Computed values

According to PBEsol, gamma′-trinickel aluminide [Pm-3m] ((001) biaxial strain, ε = +0.8%) has a density of states within about 0.2 eV of the Fermi level of 0.901 states/eV per atom, a mean Fermi velocity of 2.374 10⁵ m/s, a spin polarisation near the Fermi level of -38.70 %, a largest spin moment on one atom of 0.260 μB, an energy relative to the unstrained cell of 0.953 meV/atom and a mean in-plane stress, positive in tension of 1.696 GPa. Measurements on unstrained Ni3Al (cubic Cu3Au type (L1_2), Pm-3m) find an ordered moment of 0.075 μB (for Ni, magnetisation).
At the PET-OMAD-S+D3(BJ) (machine-learned potential) level, magnesium gallium selenide (MgGa2Se4) [R-3m] shows an elastic constant C44 of 15.63 GPa and a Poisson's ratio (Hill average) of 0.296.
According to PBEsol, Nb5Mo [P4/mmm] has a density of states within about 0.2 eV of the Fermi level of 1.147 states/eV per atom, a shear modulus (Hill average) of 43.88 GPa, a Young's modulus (Hill average) of 122.5 GPa, an elastic constant C11 of 305.4 GPa, an elastic constant C12 of 146.9 GPa and an elastic constant C13 of 143.2 GPa.
At the LDA level, ZrAuGa2 [P4/mmm] shows a lowest optical phonon at the zone centre (negative if imaginary) of 66.97 cm⁻¹.